PBE+U predicts that CsK$_{2}$NiF$_{6}$ (P$\bar{1}$, #2) has a mean atomic volume of 20.6 Å3/atom.

PBEsol predicts that Hg3Al2Se6 (R3) has a mean atomic volume of 27.3 Å3/atom.

PET-MAD-S 1.6 (machine-learned potential) predicts that BaNiO3 (P6_3mc) (+0.75% biaxial strain in the (0001) plane) (remark: doubtful) has a mean atomic volume of 13.4 Å3/atom. When unstrained BaNiO3 (P63mc) is measured, the volume is 13.20 Å³/atom (diffraction).

r²SCAN gives CdCu$_{7}$O$_{8}$ (P3m1, #156) (-1.5% (0001) biaxial strain) a mean atomic volume of 11.6 Å3/atom.

PET-OMat-S (machine-learned potential) gives MnCo$_{2}$Pd (P3m1, #156) a mean atomic volume of 12.7 Å3/atom.

EAM (force field) gives FeCoPt (Pnma) a mean atomic volume of 11.9 Å3/atom.

r²SCAN predicts that Pd$_{8}$Ga$_{2}$Bi (C2/m, #12) has a mean atomic volume of 15.9 Å3/atom.

MACE-MPA-0 (machine-learned potential) predicts that WNi2Ga (P4/mmm) has a mean atomic volume of 12.8 Å3/atom.